{"formula": "vacancy-ordered double perovskite cesium tellurium chloride", "case": "ε_biax = +1% in the (001) plane", "measured": "unstrained Cs2TeCl6 (Fm-3m): highest zone-centre phonon 286 cm⁻¹ (powder, Raman)", "xc": "GGA-PBEsol", "remark": "without LO-TO splitting", "maximum zone-center phonon frequency (no LO-TO splitting) [cm^-1]": 278}